## SrEuAsI [R3m], +4.5% shear, axes [1-100] and [0001]
WC results
largest on-site spin moment: 6.790 μ_B

## ScIn3O6 [R3]
PBE results
V/N: 12.8 A^3/atom

## ordered PbTe0.5S0.5 [P4/mmm], +1.8% shear, axes [110] and [001]
HSE06 results
calculated bandgap: 0.59 eV

## HgSrBaAs2 [P3m1]
PBE results
Hill-averaged shear modulus GH: 16.05 GPa
Hill-averaged Young's modulus: 41.62 GPa
stiffness matrix element C11: 66.88 GPa
stiffness matrix element C12: 33.93 GPa
stiffness matrix element C13: 23.46 GPa
stiffness matrix element C33: 34.95 GPa

## CdPb3SeTe3 [Pmmm], uniaxially strained by -3.6% along [010]
LDA results
remark: doubtful
strain energy: 17.47 meV/atom

## Nb2Se3 [P2_1/m], -0.5% (001) biaxial strain
r2SCAN results
D(E) averaged from about 0.2 eV below to about 0.2 eV above EF: 0.462 states/eV per atom
strain energy: 0.580 meV/atom
average in-plane stress (tensile positive): -0.633 GPa

## Li2AsCl [P-6m2], pressurized to 4 GPa
PBEsol results
relative volume variation: -10.15 %

## Ga3As2Sb [Cm], -0.8% uniaxial strain along [001]
PBE results
V/N: 25.8 A^3/atom

## CoPdCu [P-3m1], -1.5% biaxial strain in the (0001) plane
PW91 results
net spin moment: 0.62 μ_B/atom

## LaBaNaTeO6 [F-43m]
HSE06@PBE results
calculated bandgap: 5.46 eV

## ZnMg2PAs [P3m1]
PET-OMAD-S (machine-learned potential) results
Hill-averaged shear modulus GH: 31.38 GPa
Hill-averaged Young's modulus: 81.03 GPa
stiffness matrix element C11: 121.6 GPa
stiffness matrix element C12: 51.53 GPa
stiffness matrix element C13: 35.12 GPa
stiffness matrix element C33: 101.3 GPa

## Bi2Se3, nanosheet
WC results
CBM depth below vacuum: 4.58 eV

## InYTe2Cl2, nanosheet
PBEsol results
electron effective mass m*: 0.73 mₑ

## SiGe [R-3m]
GFN1-xTB (tight binding) results
V/N: 23.2 A^3/atom

## TiGe3O8 [C2/m]
PBE results
orientationally averaged effective hole mass (harmonic average): 1.438 mₑ

## Bi2CoMnV2 [R3m]
PBE results
remark: doubtful: the gap is so narrow that the bands may be inverted
electron effective mass m*: 0.66 mₑ

## ZrNb2MoN4 [P2/m], +1.6% uniaxial strain along [010]
MACE-MPA-0 (machine-learned potential) results
V/N: 11.2 A^3/atom

## GeSb2Se4 [R3m]
PBEsol results
remark: doubtful: the gap is so narrow that the bands may be inverted
electron effective mass m*: 0.15 mₑ

## PbSiCS, nanosheet
r2SCAN results
remark: doubtful
E_vac − E_VBM: 4.54 eV

## Cu3Ni2 [C2/m], uniaxially strained by -3% along [100]
PBEsol results
strain energy: 8.799 meV/atom
uniaxial normal stress (compression negative): -8.620 GPa

## NbMoN2 [P-3m1]
r2SCAN results
E_f: -0.85 eV per atom

## TiBiO3 [Pm-3m], pressurized to 2 GPa
r2SCAN results
V/N: 12.1 A^3/atom

## PtAlMo6 [Pm-3]
revPBE results
D(E) averaged from about 0.2 eV below to about 0.2 eV above EF: 0.636 states/eV per atom

## HfWSi2 [P-6m2], using the WTiSi2 cell parameters
MACE-MPA-0 (machine-learned potential) results
remark: without LO-TO splitting
top zone-centre optical mode: 349 1/cm

## SnCs2I6 double perovskite
r2SCAN+SOC results
V/N: 46.2 A^3/atom
experimental value: volume = 43.67 Å³/atom (293 K, diffraction)

## AlScY6N8 [C2/m]
SevenNet-0 (machine-learned potential) results
remark: without LO-TO splitting
top zone-centre optical mode: 609 1/cm

## Ga3ScCu4O8 [P-3m1]
MACE-MPA-0 (machine-learned potential) results
E_f: -1.71 eV per atom

## PbAl2SrO6 [Imm2]
PBE results
remark: doubtful: the gap is so narrow that the bands may be inverted
electron effective mass m*: 0.25 mₑ

## LiCl [P6_3/mmc]
GW (G₀W₀@PBE) results
calculated bandgap: 8.89 eV
experimental value: LiCl (NaCl structure, Fm-3m): band gap = 9.4 eV

## MnTe [P6_3/mmc], +1.5% biaxial strain in (11-20), no Poisson relaxation
MACE-MPA-0 (machine-learned potential) results
strain energy: 2.549 meV/atom
average in-plane stress (tensile positive): 1.131 GPa

## CdI2-type SnSe2, +1.5% (0001) biaxial strain
SevenNet-0+D3(BJ) (machine-learned potential) results
V/N: 25.2 A^3/atom
experimental value: unstrained SnSe2 (P-3m1): volume = 25.64 Å³/atom (diffraction)

## AlGaInSb3 [Imm2], +2% (100) biaxial strain
WC results
calculated bandgap: 0.00 eV